Calculated properties

LaGa2 (space group P6/mmm), +1% biaxial strain in the (0001) plane / GGA-PBEsol / atomic volume: 23.5 Å³/atom [observed: unstrained LaGa2 (P6/mmm): volume 23.71 Å³/atom (diffraction)]
SrRuO3 (space group P4/mbm) / SCAN / electronic density of states near the Fermi level (within about 0.2 eV): 0.225 states/eV per atom / max. atomic spin moment m_s: 1.386 μB [observed: SrRuO3 (Pnma): ordered moment 1.4 μB (for Ru, neutron powder diffraction)]
SnTiO3 (space group Amm2) / MACE-MPA-0 (machine-learned potential) / E_f: -2.43 eV/atom
TiCrN (space group #156), keeping the TiWN lattice / RPBE (remark: doubtful) / computed band gap: 0.00 eV
NaLaFeTaO6 (space group F-43m) / PET-OMat-S (machine-learned potential) (remark: without LO-TO splitting) / maximum zone-center phonon frequency (no LO-TO splitting): 839 cm⁻¹
Zr3Mo2WN6 (space group #156) / GGA-PBEsol / atomic volume: 10.9 Å³/atom
MoIr (space group R-3m) / RPBE / atomic volume: 15.2 Å³/atom [observed: MoIr (Pmma): volume 14.64 Å³/atom (diffraction)]
La2PdCuSi4 (space group #38) / PET-OMat-S (machine-learned potential) (remark: without LO-TO splitting) / maximum zone-center phonon frequency (no LO-TO splitting): 375 cm⁻¹
CoCu2Al3 (space group #42), at p = 2.5 GPa / GGA-PBEsol / electronic density of states near the Fermi level (within about 0.2 eV): 0.485 states/eV per atom
Hf2Nb3N5 (space group R-3m), at 20 GPa / GGA-PBEsol / unit-cell edge length a: 3.072 angstrom / lattice parameter c: 37.54 angstrom / ρ: 11.46 g/cm³ / average nearest-neighbor distance: 2.166 angstrom
Si3GeSn2 (space group #119), at p = 1 GPa / GGA-PBE / lowest ω_opt(Γ) (< 0 if imaginary): 63.52 cm⁻¹
PtSSe (space group #8), P3m1 ordered phase / GFN1-xTB (tight binding) (remark: doubtful: it relaxed to a cell whose proportions differ from the given one's by over 8%) / electronic density of states near the Fermi level (within about 0.4 eV): 0.108 states/eV per atom